Calculated properties

| crystal | symmetry | case | theory | remark | cell volume per atom [Å³/atom] | measured |
|---|---|---|---|---|---|---|
| Mo4Ru5Al | P4/mmm | - | DFT-PBEsol | - | 14.1 | - |
| TaPd2Au | R-3m | - | DFT-PBEsol | - | 15.9 | - |
| Ca2Zr2S3O3 | Fmm2 | - | DFT-r2SCAN | - | 18.0 | - |
| Hg2C | Fm-3m | - | LAK | - | 20.0 | - |
| Pt3Mo | Pm-3m | biaxially strained by -1.5% in the (001) plane | DFT-r2SCAN | doubtful | 15.3 | - |
| langasite-type SnGa5La3O14 | - | biaxially strained by -3% in the (0001) plane | DFT-PBEsol | - | 12.7 | unstrained SnGa5La3O14 (P321): volume 13.19 Å³/atom (diffraction) |
| Pt2Rh3Ir2 | C2/m | - | PET-OMat-S (machine-learned potential) | - | 14.6 | - |
| Hf2GeAs3 | P-4m2 | - | SG4 | - | 18.0 | - |
| Al2In6Sb3As5 | R3m | - | SOGGA | - | 28.9 | - |
| Sn2Rh | Cmce | uniaxially strained by -2% along [100] | DFT-r2SCAN | - | 20.3 | unstrained Sn2Rh (I4/mcm): volume 19.37 Å³/atom (diffraction) |
| ordered In0.625Ga0.375P | C2/m | - | DFT-PBEsol | - | 18.9 | - |
| Pb4Ni3Pt2 | P3m1 | - | r2SCAN+SOC | - | 18.9 | - |
| La3GeN | Pm-3m | - | DFT-PBEsol | - | 24.5 | - |
| LuAsO3 | R3m | - | DFT-r2SCAN | - | 16.5 | - |
| 1T-NbSe2 | P-3m1 | -2.4% uniaxial strain along [11-20] | GFN1-xTB (tight binding) | - | 17.1 | unstrained NbSe2 (P-6m2): volume 22.24 Å³/atom (diffraction) |
| In6AgPdNi4 | P2/m | - | DFT-PBEsol | - | 18.2 | - |